Calculated properties

* monoclinic scandium copper oxide (ScCuO2) (#12): CAM-B3LYP threshold energy for strong absorption (10 per micrometer) 6.849 eV, reflectance R at λ = 589 nm 9.937 %, index of refraction at 589 nm 1.921, extinction coefficient k at 589 nm 0.000, index of refraction at 193 nm 2.429, extinction coefficient k at 193 nm 0.000
* monoclinic lanthanum hafnium zirconium oxide (La2HfZrO7) (#8): DFT (r2SCAN) lowest optical phonon frequency at Γ (imaginary shown as negative) 80.43 cm-1, average ε_∞ 3.547, long-wavelength index of refraction (isotropic average) 1.883
* tetragonal AsSSc (#129): LAK calculated band-gap energy 0.00 eV
* rhombohedral cesium lanthanum telluride (CsLaTe2) (#160): revTPSS (remark: doubtful: it includes the strain energy of another functional's geometry) formation energy from the elements -1.53 eV/atom
* orthorhombic calcium zinc oxide (Ca2ZnO3) (#71): MACE-MPA-0 (machine-learned potential) formation energy from the elements -2.50 eV/atom
* tetragonal MnFe2Ni intermetallic (#139), biaxially strained by -1% in the (001) plane: PET-OMat-S (machine-learned potential) atomic volume 11.2 Å³ per atom
* orthorhombic HfZr3V4Sn4 intermetallic (#38): DFT-PBEsol density of states within about 0.4 eV of the Fermi energy 0.714 states/eV per atom, maximum phonon frequency at Γ (simulation cell) 279.2 cm-1
* tetragonal Cr2Mn3Al intermetallic (#123), under an applied pressure of 10 GPa: optB88-vdW density of states within about 0.2 eV of the Fermi energy 0.645 states/eV per atom
* cubic MgPt6Zn intermetallic (#225): PET-OMAD-S (machine-learned potential) longitudinal wave speed c_L in a polycrystal 4.167 km s⁻¹, transverse sound velocity v_t of the polycrystalline aggregate 2.085 km s⁻¹, elastic-constant Debye temperature T_D 283.9 K
* tetragonal Ru2Al3 intermetallic (#139), sheared by +1.12% between the [100] and [001] axes: DFT-PBEsol lowest optical phonon frequency at Γ (imaginary shown as negative) 144.7 cm-1
* monoclinic cesium thallium indium bromide (Cs2TlInBr4) (#10): hybrid DFT (HSE06) lattice constant a 8.609 angstrom, b lattice parameter 4.981 angstrom, unit-cell edge length c 8.626 angstrom, ρ_calc 4.309 g/cc, average nearest-neighbor distance 3.468 angstrom, cell angle beta (conventional cell) 109.5 deg
* YTiNO2 (I212121): mBJ calculated minimum direct energy gap 2.416 eV
* monoclinic FInSe (#12): DFT (LDA) atomic volume 20.1 Å³ per atom
* titanium dioxide-B: GFN1-xTB (tight binding) atomic volume 10.6 Å³ per atom; vs experimental value: TiO2 (P42/mnm): volume 10.41 Å³/atom (diffraction)
* hexagonal lithium vanadium iodide (LiVI3) (#194): hybrid DFT (HSE06) (remark: not the ground state) formation energy from the elements -1.04 eV/atom
* tetragonal zirconium gold phosphide (ZrAu5P) (#123): r²SCAN+SOC density of states within about 0.2 eV of the Fermi energy 0.540 states/eV per atom
* trigonal Cl6GeTlY (#149): DFT-PBEsol incompressibility 17 GPa
* tetragonal cesium tellurate (Cs2TeO4) (#139): DFT-PBEsol (remark: doubtful: it relaxed to a cell whose proportions differ from the given one's by over 8%) incompressibility 42 GPa
* orthorhombic potassium copper oxide (K3CuO2) (#72): DFT-PBEsol atomic volume 19.6 Å³ per atom
* ZnGa2Te2Se2 (C2): DFT-PBEsol incompressibility 39 GPa
* LaY2F3At6 (Cm): HSE06+D3(BJ) atomic volume 29.1 Å³ per atom
* AlGa (R-3m), on the lattice of MgGa: PBEsol+SOC calculated band-gap energy 0.00 eV
* SnSi2 (Imma), -1.5% biaxial strain in the (001) plane: DFT (r2SCAN) longest center-to-vertex distance in the Sn coordination polyhedron 2.753 angstrom, relative change in the (001) interplanar spacing 1.288 %
* NaLiSn2F6 (R3): DFT (r2SCAN) (remark: doubtful) elastic tensor component C13 11.55 GPa, elastic tensor component C33 30.92 GPa, elastic tensor component C44 8.51 GPa, Poisson's ratio ν_H in the Hill approximation 0.324, longitudinal wave speed c_L in a polycrystal 2.930 km s⁻¹, transverse sound velocity v_t of the polycrystalline aggregate 1.495 km s⁻¹
* cadmoselite (cadmium selenide), biaxially strained by +0.5% in the (10-10) plane: hybrid DFT (HSE06) calculated band-gap energy 1.54 eV; vs experimental value: unstrained CdSe (α, P63mc): band gap 1.74 eV (298 K)
* RuPdGe2 (P4/mmm): DFT (r2SCAN) formation energy from the elements -0.13 eV/atom
* rhombohedral scandium tin sulfide (Sc2SnS) (#166): DFT-PBEsol density of states within about 0.2 eV of the Fermi energy 0.593 states/eV per atom, ⟨v_F⟩ 3.704 10⁵ m/s
* tetragonal Bi2OS2 (#129), biaxially strained by +1% in the (001) plane: PET-MAD-S 1.6+D3(BJ) (machine-learned potential) lowest optical phonon frequency at Γ (imaginary shown as negative) 20.46 cm-1
* monoclinic Pb2SSe2Sn2Te (#8): hybrid DFT (HSE06) atomic volume 29.2 Å³ per atom
* cubic VPd3 intermetallic (#221), biaxially strained by +1.6% in the (111) plane: hybrid DFT (HSE06) (remark: not the ground state) atomic volume 15.2 Å³ per atom; vs experimental value: unstrained VPd3 (I4/mmm): volume 14.34 Å³/atom (diffraction)
* tetragonal Nb2MoRu4Cu intermetallic (#123), at the lattice parameters of Nb2MoRu4Ag: hybrid DFT (HSE06) calculated band-gap energy 0.00 eV
* TiCoAl5 (P4/mmm): mBEEF formation energy from the elements -0.45 eV/atom